As measured, Mg2SiO4 (forsterite, Pnma) has a thermal conductivity of 3.3 W/(m K) (ceramic). Calculations on γ-magnesium orthosilicate with PET-MAD-S 1.6 (machine-learned potential) yield a Tr(κL)/3 at 300 K of 29.76 W m⁻¹ K⁻¹ and a directionally averaged lattice thermal conductivity at 300 K without isotope scattering of 30.68 W m⁻¹ K⁻¹. Calculations on Ga2AlP3 (space group I-4m2) with PET-OMAD-S (machine-learned potential) yield a Tr(κL)/3 at 300 K of 42.85 W m⁻¹ K⁻¹, an in-plane (⊥ c) lattice thermal conductivity at 300 K of 46.12 W m⁻¹ K⁻¹ and a directionally averaged lattice thermal conductivity at 300 K without isotope scattering of 43.89 W m⁻¹ K⁻¹. Calculations on 2H-ScCuO2 (space group P63/mmc) with PET-MAD-S 1.6 (machine-learned potential) yield a Tr(κL)/3 at 300 K of 24.61 W m⁻¹ K⁻¹, an in-plane (⊥ c) lattice thermal conductivity at 300 K of 20.93 W m⁻¹ K⁻¹, a c-axis κ_lat at 300 K of 31.96 W m⁻¹ K⁻¹ and a directionally averaged lattice thermal conductivity at 300 K without isotope scattering of 25.27 W m⁻¹ K⁻¹. Calculations on rock-salt BaSe (space group Fm-3m) (at 4 GPa) with PBEsol yield a Tr(κL)/3 at 300 K of 12.92 W m⁻¹ K⁻¹ and a directionally averaged lattice thermal conductivity at 300 K without isotope scattering of 13.25 W m⁻¹ K⁻¹. With PET-MAD-S 1.6 (machine-learned potential), we obtain for PbAs2O6 (space group P-31m) a Tr(κL)/3 at 300 K of 7.441 W m⁻¹ K⁻¹, an in-plane (⊥ c) lattice thermal conductivity at 300 K of 9.656 W m⁻¹ K⁻¹, a c-axis κ_lat at 300 K of 3.013 W m⁻¹ K⁻¹ and a directionally averaged lattice thermal conductivity at 300 K without isotope scattering of 7.458 W m⁻¹ K⁻¹. Measurements on unstrained GaAs (F-43m) find a thermal conductivity of 45 W/(m K) (300 K). With PET-OMat-S (machine-learned potential), we obtain for GaAs (gallium arsenide) (-1.2% axial strain in the [110] direction) a Tr(κL)/3 at 300 K of 32.76 W m⁻¹ K⁻¹ and a directionally averaged lattice thermal conductivity at 300 K without isotope scattering of 33.39 W m⁻¹ K⁻¹. Measurements on unstrained SiC (β (3C), F-43m) find a thermal conductivity of 490 W/(m K) (single crystal, 300 K). Measurements on unstrained SiC (β, F-43m) find a thermal conductivity of 4.9 W/(cm K). With PET-OMAD-S (machine-learned potential), we obtain for 3C-silicon carbide (space group F-43m) (-3% axial strain in the [001] direction) a Tr(κL)/3 at 300 K of 494.8 W m⁻¹ K⁻¹, an in-plane (⊥ c) lattice thermal conductivity at 300 K of 506.1 W m⁻¹ K⁻¹, a c-axis κ_lat at 300 K of 472.3 W m⁻¹ K⁻¹ and a directionally averaged lattice thermal conductivity at 300 K without isotope scattering of 581.6 W m⁻¹ K⁻¹. In experiments on ZnS (cubic, F-43m), the thermal conductivity is 27 W/(m K) (single crystal, undoped). In experiments on unstrained ZnS (F-43m), the thermal conductivity is 27 W/(m K) (300 K). Calculations on zinc-blende ZnS (-0.5% axial strain in the [111] direction) with PBEsol yield a Tr(κL)/3 at 300 K of 41.22 W m⁻¹ K⁻¹, an in-plane (⊥ c) lattice thermal conductivity at 300 K of 41.68 W m⁻¹ K⁻¹, a c-axis κ_lat at 300 K of 40.31 W m⁻¹ K⁻¹ and a directionally averaged lattice thermal conductivity at 300 K without isotope scattering of 47.76 W m⁻¹ K⁻¹.